First-principles data

formula; space group; case; functional; remark; result; experiment
tetragonal rutile VO2; -; biaxially strained by -0.8% in the (100) plane; DFT (PBEsol); -; magnetic moment 0.32 Bohr magnetons per atom; -
TiCoAl2; I4/mmm; -; DFT (PBEsol); -; magnetic moment 0.33 Bohr magnetons per atom; -
AgCuCl2; #160; under 6 GPa pressure; DFT (PBEsol); -; computed direct band gap 0.668 eV; -
Nb2S5; Pbam; -; rSCAN; doubtful; hole conductivity effective mass (directional harmonic mean) 0.596 m_e; -
ScNbCo2Bi2; #160; lattice parameters set to ScNbCo2Sb2 values; DFT-LDA; -; "mean nearest-neighbour distance 2.510 Å; Bi-site bond distance averaged over the first neighbor shell 2.727 Å"; -
SmRuSi; #129; biaxially strained by +1.6% in the (001) plane; DFT (PBEsol); -; strain perpendicular to the (001) plane -1.385 %; -
ZrNb4C2N3; #166; under 5 GPa pressure; DFT (PBE); -; "a 3.158 Å; c lattice constant 38.60 Å; D_calc 7.904 g/cm^3; mean nearest-neighbour distance 2.210 Å; avg. NN distance at the Zr site (6 neighbors) 2.306 Å"; -
Sr2AuGaO4; #123; -; SevenNet-0 (machine-learned potential); -; cell volume per atom 15.1 Å³/atom; -
ordered GeS0.5Te0.5; #6; -; B3LYP; -; computed E_gap 1.16 eV; -
Ba2ZrTiO6; #225; biaxially strained by +4.5% in the (001) plane; hybrid DFT (HSE06); -; computed direct band gap 3.425 eV; -
TiNbCAl; R3m; -; DFT (PBE); -; "average DOS within approximately ±0.2 eV of the Fermi level 0.309 states/eV per atom; ⟨vF⟩ 3.196 10⁵ m/s"; -
ordered Cs0.5Li1.5S; #164; -; DFT (PBE); -; computed direct band gap 2.848 eV; -
Pt; #225; -; DFT (PBE); -; cell volume per atom 15.6 Å³/atom; volume 15.08 Å³/atom (diffraction)
Bi2Te3; -; free-standing 2D crystal; hybrid DFT (HSE06); -; computed direct band gap 1.754 eV; -
BiAlO3; #99; -; rev-vdW-DF2; -; "D_calc 7.919 g/cm^3; mean nearest-neighbour distance 1.940 Å; a 3.643 Å; c lattice constant 4.486 Å; avg. NN distance at the Al site (5 neighbors) 1.869 Å"; BiAlO3 (perovskite, R3c): density 8.201 g/cm³ (from unit-cell volume)
CuInF2Cl2; #99; -; DFT-LDA; "doubtful; without LO-TO splitting"; highest Γ-point phonon frequency 513 1/cm; -